We ran revPBE on Ag2FBr in P4/nmm (remark: doubtful: it relaxed to a cell whose proportions differ from the given one's by over 8%) and found that its volume is 25.3 Å³ per atom.
When trigonal ZnCdSSe in P3m1, #156 is calculated with Stillinger-Weber (force field), the volume is 23.4 Å³ per atom.
When SrCaVMnO6 in Pmmm is calculated with DFT (PBEsol) (remark: doubtful), the volume is 10.7 Å³ per atom.
When Fe2CoNi9 in Cmmm is calculated with MACE-MPA-0 (machine-learned potential), the volume is 11.1 Å³ per atom.
Measurements on CdS (P63mc) find a volume of 25.12 Å³/atom (diffraction). We ran r2SCAN meta-GGA on greenockite (cadmium monosulfide) and found that its volume is 25.5 Å³ per atom.
When hexagonal In2SeS in P-6m2, #187 is calculated with PBE+D3, the volume is 28.6 Å³ per atom.
We ran PET-MAD-S 1.6 (machine-learned potential) on Y3Si6N11 in P4bm and found that its volume is 11.9 Å³ per atom.
When trigonal V5HfCN5 in P3m1, #156 (-2.4% biaxial strain in the (0001) plane) is calculated with r2SCAN meta-GGA, the volume is 9.0 Å³ per atom.
We ran MACE-MPA-0 (machine-learned potential) on VNbN2 in P3m1 (remark: doubtful: it relaxed to a cell whose proportions differ from the given one's by over 8%) and found that its volume is 11.9 Å³ per atom.
When MgSn3O4 in Pmm2 (at 4.5 GPa) is calculated with PBE+D3(BJ), the volume is 15.5 Å³ per atom.
When rhombohedral GaAlO3 in R3c, #161 (+0.5% uniaxial strain along [0001]) is calculated with DFT-LDA, the volume is 8.9 Å³ per atom.
When monoclinic PbMnBiO5 in C2/m, #12 is calculated with PBE+U, the volume is 15.6 Å³ per atom.
When tetragonal AlCuNi in I4mm, #107 (-2% biaxial strain in the (100) plane) is calculated with DFT (PBEsol), the volume is 11.7 Å³ per atom.
When Ga3NPAs in P3m1 (-2.4% biaxial strain in the (11-20) plane) is calculated with DFT (PBE), the volume is 18.1 Å³ per atom.
Measurements on unstrained GaInO3 (P63/mmc) find a volume of 11.42 Å³/atom (diffraction). When rhombohedral GaInO3 in R-3, #148 (+0.5% uniaxial strain along [1-100]) is calculated with DFT (PBEsol), the volume is 11.2 Å³ per atom.
When orthorhombic HfGeTi2O8 in Pmm2, #25 is calculated with rVV10, the volume is 11.4 Å³ per atom.
We ran DFT (PBE) on orthorhombic Ti3SrBa2O9 in Cmmm, #65 (at 5 GPa) and found that its volume is 12.5 Å³ per atom.
When LiCuPbN2 in P-4m2 is calculated with PET-OMat-S (machine-learned potential), the volume is 13.4 Å³ per atom.
We ran PBE+D3(BJ) on Ag2H2PCl in Pm and found that its volume is 17.4 Å³ per atom.
We ran r2SCAN meta-GGA on trigonal ZnMgO2 in P3m1, #156 and found that its volume is 11.8 Å³ per atom.
When trigonal GeHf3C3Sn in P3m1, #156 (at 6 GPa) is calculated with DFT (PBEsol), the volume is 16.8 Å³ per atom.
We ran rev-vdW-DF2 on CuSnO2 in P4/nmm and found that its volume is 14.7 Å³ per atom.
We ran PET-MAD-S 1.6 (machine-learned potential) on trigonal Mg2SSe in P3m1, #156 and found that its volume is 24.5 Å³ per atom.
We ran CHGNet 0.3.0 (machine-learned potential) on FeNiO2 in C2/m (-2.25% uniaxial strain along [010]) (remark: doubtful: it relaxed to a cell whose proportions differ from the given one's by over 8%) and found that its volume is 9.8 Å³ per atom.